Simulation summary

Calculations on Ni₃Cu₃Sn₂ intermetallic in Pm, No. 6 with DFT (PBE) yield a volume of 13.7 A^3/atom.
Calculations on TaWCo6 in P4/mmm (+1.6% biaxial strain in the (001) plane) with DFT (PBEsol) yield a volume of 11.5 A^3/atom.
With DFT (r2SCAN), we obtain for zinc-blende GaP in F-43m a volume of 20.6 A^3/atom. Measurements on it find a volume of 20.24 Å³/atom (diffraction).
Calculations on the indium gallium antimonide InGa₂Sb₃ in P6₃mc, No. 186 with r2SCAN+D4 yield a volume of 30.6 A^3/atom.
With DFT (r2SCAN), we obtain for PbFCl-type ZrOS ((110) plane strained biaxially by -2.4%) a volume of 13.4 A^3/atom. Measurements on unstrained ZrOS (P213) find a volume of 15.40 Å³/atom (diffraction).
With GFN1-xTB (tight binding), we obtain for WC-type VN a volume of 7.8 A^3/atom. When VN (Fm-3m) is measured, the volume is 8.77 Å³/atom (diffraction).
Calculations on Hf2CoNi3Si4 in C222 (-2% uniaxial strain along [100]) with DFT (PBEsol) yield a volume of 13.0 A^3/atom.
With r2SCAN+D3(BJ), we obtain for the scandium gallium telluride ScGaTe₃ in P3m1, No. 156 a volume of 31.9 A^3/atom.
With DFT (r2SCAN), we obtain for Ga3NP2 in P3m1 a volume of 17.2 A^3/atom.
With BKS (force field), we obtain for SiO₂ in I4/mmm, No. 139 a volume of 17.5 A^3/atom. Experiment gives SiO2 (P3221) a volume of 12.56 Å³/atom (298 K, diffraction).
With PET-OMAD-S (machine-learned potential), we obtain for the titanium nickel silicide TiNiSi₂ in P4/mmm, No. 123 ((110) plane strained biaxially by +1.5%) a volume of 12.6 A^3/atom.
Calculations on TaSb in P63/mmc with PET-OMat-S (machine-learned potential) yield a volume of 23.2 A^3/atom.
Calculations on the gallium aluminum phosphide GaAl₄P₅ in R3m, No. 160 ((0001) plane strained biaxially by +3%) with DFT (PBEsol) yield a volume of 21.3 A^3/atom.
With DFT (PBEsol), we obtain for the indium gallium zinc oxide InGaZnO₄ in R3m, No. 160 (uniaxial [112̄0] strain of +1%) a volume of 11.7 A^3/atom.
Calculations on B1 PbS ((001) plane strained biaxially by -1.5%) with optB86b-vdW yield a volume of 25.7 A^3/atom. Experimentally, unstrained PbS (Fm-3m) has a volume of 25.86 Å³/atom (120 K, diffraction).
With DFT (PBEsol), we obtain for Ni₄GeSi₃ in R3, No. 146 ((0001) plane strained biaxially by +1.5%) a volume of 11.7 A^3/atom.
Calculations on Cd2Hg2S3Se in Pmm2 with Stillinger-Weber (force field) yield a volume of 25.7 A^3/atom.
Calculations on MoNbCN in P3m1, No. 156 (ordered P3m1 structure with 25% unlike-atom pairs) with SevenNet-l3i5 (machine-learned potential) yield a volume of 10.8 A^3/atom.
Calculations on Sn2S2SeTe in P3m1 (-2% biaxial strain in the (0001) plane) with PBE+D3 yield a volume of 25.8 A^3/atom.
Calculations on the strontium palladium zinc germanide SrPdZnGe₂ in I4̄m2, No. 119 (uniaxial [100] strain of -1.5%) with DFT (PBE) yield a volume of 20.2 A^3/atom.
With DFT (PBEsol), we obtain for the tantalum chromium carbide TaCr₄C₅ in R3̄m, No. 166 a volume of 8.7 A^3/atom.
Calculations on the gallium antimonide GaSb with SCAN yield a volume of 28.8 A^3/atom.
Calculations on the tantalum niobium carbide Ta₅NbC₃ in Cm, No. 8 with DFT (PBEsol) yield a volume of 13.6 A^3/atom.
With DFT (PBEsol), we obtain for NaCl-type KH a volume of 21.6 A^3/atom. When it is measured, the volume is 23.15 Å³/atom (diffraction).
With DFT (PBE), we obtain for Sr2TiSnO6 in I4/m (at 4 GPa) a volume of 12.7 A^3/atom.
Calculations on SiGe in Cm, No. 8 with DFT (PBE) yield a volume of 22.0 A^3/atom.
Calculations on InGaSe2Te in R3m with PBE+D3(BJ) yield a volume of 24.6 A^3/atom.
Calculations on cubic HfPbO₃ in Pm3̄m, No. 221 (pressure: 5 GPa) with rVV10 yield a volume of 14.0 A^3/atom. Measurements on HfPbO3 (Pbam) at ambient pressure find a volume of 14.12 Å³/atom (diffraction).
With BLYP, we obtain for the lithium beryllium phosphide LiBeP in P4/nmm, No. 129 a volume of 13.5 A^3/atom. Experimentally, LiBeP (P4/nmm) has a volume of 13.15 Å³/atom (diffraction).
Calculations on beta-MoGe₂ ((001) plane strained biaxially by -0.5%) with PET-OMat-S (machine-learned potential) yield a volume of 15.3 A^3/atom. Experimentally, unstrained MoGe2 (Pnma) has a volume of 15.65 Å³/atom (diffraction).
Calculations on the tantalum tungsten vanadium carbide Ta₂W₃VC₆ in Cm, No. 8 ((010) plane strained biaxially by -2%) with PET-MAD-S 1.6 (machine-learned potential) yield a volume of 10.3 A^3/atom.
With SevenNet-l3i5 (machine-learned potential), we obtain for HfZrTi2N4 in Pmmm (+2.4% biaxial strain in the (100) plane) a volume of 11.3 A^3/atom.